Simulation summary

MgPb4SnS6 in P2/m, (110) surface, 7.2 Å film / PBEsol / ionization potential: 5.1 eV
SiGe in Cm, P_Ge (next to 3 Ge and 1 Si), 1/18 substitution / GFN1-xTB (tight binding) / theoretical width of the largest electronic gap close to EF: 0.330 eV / theoretical HOMO-LUMO energy gap ΔEHL: 0.000 eV [experimental value: Si0.5Ge0.5 (alloy, amorphous): optical gap 1.43 eV (film, hydrogenated a-Si,Ge:H, about 50 at.% Ge, magnetron sputtered, Tauc plot)]
CSi2 in Fddd / PBEsol / cell length a: 4.574 Å / b-axis lattice constant: 4.578 Å / c lattice constant: 14.77 Å / calculated density: 2.930 g/cm^3 / mean nearest-neighbour distance: 1.911 Å / average distance between C and its 4 nearest neighbours: 1.911 Å
Ca2HfZrS6 in R3, neutral Zr_i, 30-atom cell, μi = μi(pure element) / LDA (remark: doubtful: it includes the strain energy of another functional's geometry) / E_form: -1.8 eV
CdZnO2 in P3m1, (11-20) face, 5.2 Å thick film / MACE-MPA-0 (machine-learned potential) / specific surface energy: 0.7 J/m2
cesium calcium hydride (CsCaH3) in R-3m, Lu_Ca, 1 in every 7, with -1% equibiaxial strain parallel to (111) in the ordered crystal's frame / LDA / substitutional energy: 0.9 eV
sodium thallide (NaTl) in Fd-3m, In_Tl, 6.25% In-doped / PBE+D3(BJ) (remark: doubtful: the k-mesh, or the interpolation on it, may be too coarse) / average DOS within approximately ±0.4 eV of the Fermi level: 0.319 states/eV per atom
GaAlP2 in R3m / r2SCAN / cell length a: 3.862 Å / c lattice constant: 37.81 Å
GeIn2Te4 in R3m, 2D sheet, 1 layer thick / r2SCAN+rVV10 / cleaving energy: 0.3 J/m2
TiAlGa2O6 in R3 / PBEsol / net spin moment: 0.1 μ_B/atom
theta-TaN in P-6m2, (11-20) surface, 7.3 Å film / PBEsol / mean nearest-neighbour distance: 2.132 Å / slab thickness d between the centres of the outermost atoms: 5.668 Å / minimum nearest-neighbour distance: 2.047 Å
SnGe2N4 in P2_1/m / PBEsol / average distance between Ge and its 4 nearest neighbours: 1.854 Å
GeSi3C in Cm, (010) surface, 7.1 Å film / PBEsol / conduction band minimum below the vacuum level: 4.8 eV
Na4Ag4SeSTe2 in I4mm, neutral v_Te, 24-atom cell, μi = μi(pure element) / LAK (remark: doubtful: it includes the strain energy of another functional's geometry) / E_form: 1.9 eV
MnS2 in Fd-3m / PBEsol / cell volume per atom: 17 Å³/atom [experimental value: MnS2 (Pa-3): volume 18.76 Å³/atom (diffraction)]
InNbC2 in P63mc, P substituting for C (next to 3 In and 1 Nb), 1 in 16 / PBEsol / cell length a: 3.551 Å / c lattice constant: 11.41 Å / mean distance between the dopant and its 4 nearest neighbours: 2.425 Å / per-atom volume change ΔV/V0: 2.404 %
MoVS4 in P-3m1 / AM05 / average DOS within approximately ±0.4 eV of the Fermi level: 0.385 states/eV per atom / largest atomic spin magnetic moment: 0.019 Bohr magnetons
rhodium trifluoride (RhF3) in R-3c / r2SCAN / theoretical width of the largest electronic gap close to EF: 1.214 eV / theoretical HOMO-LUMO energy gap ΔEHL: 1.214 eV
CdZn3O4 in P3m1, neutral v_Zn (site 1 of 3), 32-atom cell, μi = μi(pure element) / SevenNet-0+D3(BJ) (machine-learned potential) / E_form: 5.7 eV
KNbO3 in Amm2, neutral O vacancy (5-fold site), 30-atom cell, from the pure elements / SevenNet-l3i5+D3(BJ) (machine-learned potential) / E_form: 5.2 eV
1T-HfSe2 in P-3m1, sheet, 3 layers / r2SCAN+rVV10 / cleaving energy: 0.3 J/m2
Ta2Mo2S7Te in Cm, As substituting for S (site 1 of 7), 14.3% As / r2SCAN+rVV10 / average DOS within approximately ±0.4 eV of the Fermi level: 0.485 states/eV per atom
Ba2ScTaO6 in P4/mmm / PBEsol / theoretical width of the largest electronic gap close to EF: 1.022 eV / theoretical HOMO-LUMO energy gap ΔEHL: 1.022 eV [experimental value: Ba2ScTaO6 (Fm-3m): band gap 4.66 eV (powder, diffuse reflectance)]
D019 Ti3Ga / PBEsol / formation energy per atom: -0.3 eV per atom